Calculated properties

Experiment gives RbO3Cl (R3m) a formation enthalpy of -392.4 kJ/mol, or -0.8134 eV/atom (298 K). r2SCAN gives RbO3Cl (No. 160) a formation energy of -0.8 eV per atom.

Experiment gives TaC (Fm-3m) a formation enthalpy of -142.7 kJ/mol (cubic, 298 K). PBE predicts that rock-salt TaC has a formation energy of -0.6 eV per atom.

LDA gives TiGe (P63/mmc) a formation energy of -0.2 eV per atom.

PBE gives Na2LiCo3O6 (No. 12) a formation energy of -1.3 eV per atom.

MACE-MPA-0 (machine-learned potential) predicts that NiAs-type LaI has a formation energy of -1.2 eV per atom.

MACE-MPA-0 (machine-learned potential) gives ordered Hf0.5Zr0.5C (No. 129) a formation energy of -0.9 eV per atom.

PBEsol gives Li2PdH2 (No. 139) a formation energy of -0.5 eV per atom.

PBEsol gives CSi5 (I-4m2) a formation energy of 0.2 eV per atom.

LDA gives Ca4SeO3 (No. 221) a formation energy of -2.7 eV per atom.

r2SCAN gives HfSnTiN3 (No. 107) a formation energy of -0.9 eV per atom.

Experiment gives CdSe (P63mc) a formation enthalpy of -139 kJ/mol (α, 298.15 K, from vapour pressure at 813-1013 K, Knudsen effusion). PET-OMAD-S (machine-learned potential) gives wurtzite CdSe (No. 186) a formation energy of -0.6 eV per atom.

As measured, TiNi2Sn (Fm-3m) has a formation enthalpy of -187 kJ/mol (298 K, direct reaction calorimetry). r²SCAN+rVV10 gives L21 TiNi2Sn (remark: doubtful: it includes the strain energy of another functional's geometry) a formation energy of -0.5 eV per atom.